DFT results

When cuprite (cuprous oxide) is calculated with PET-MAD-S 1.6 (machine-learned potential), the volume is 12.7 Å3/atom. As measured, it has a volume of 12.96 Å³/atom (diffraction).
When a beta-pentalithium aluminate(010) slab (12.8 Å thick film) is calculated with TPSS, the conduction band minimum below the vacuum level is 1.35 eV.